First-principles data

CaCl2 in Pbcn by r2SCAN => net magnetization 0.0 μ_B/atom
Na2ZnSnO4 in I-42m, No. 121 by HSE06 => calculated smallest direct band-gap energy Eg,dir 3.25 eV, calculated band gap in the presence of spin-orbit coupling 3.25 eV
Ga2IrO5 in P-1, No. 2 by r2SCAN => ΔHf -1.5 eV/atom
Bi2Cu2Se5 in R-3m, No. 166 by r2SCAN+rVV10 => ΔHf -0.3 eV/atom
TlAlSe2 in C2/c, No. 15 by HSE06 => calculated Eg 2.1 eV
ZrNb3Mn6Si2 in P3m1, No. 156, (11-22) slab by r2SCAN => surface energy per unit area 2.1 J m-2
BaCu2O3 in Pnma, No. 62 by r2SCAN+U => net magnetization 0.0 μ_B/atom
Ca2Mg3CdNiS7 in Pc, No. 7 by r2SCAN => bulk modulus B 54 GPa
rock-salt LaSb in Fm-3m by r2SCAN+rVV10 => cell volume per atom 35 Å³ per atom [experimental value: volume = 34.17 Å³/atom (diffraction)]
AcS2 in P-1 by HSE06 => calculated Eg 1.4 eV
K4FeTe3 in C2/c by r2SCAN => cell volume per atom 40 Å³ per atom
Mg2Ti3O8 in R-3m, No. 166 by HSE06 => ΔHf -3.0 eV/atom
P2SeS4 in C2, No. 5 by r2SCAN => bulk modulus B 11 GPa
ZnHf2O5 in Cmcm, No. 63, (100) slab by r2SCAN => surface energy per unit area 1.1 J m-2
La3InO6 in P21/c, No. 14 by r2SCAN => net magnetization 0.0 μ_B/atom
CuNiCoFeO4 in P21/m, No. 11 by r2SCAN+U => ρ 6.01 g/cm3, energy relative to competing phases 27 meV per atom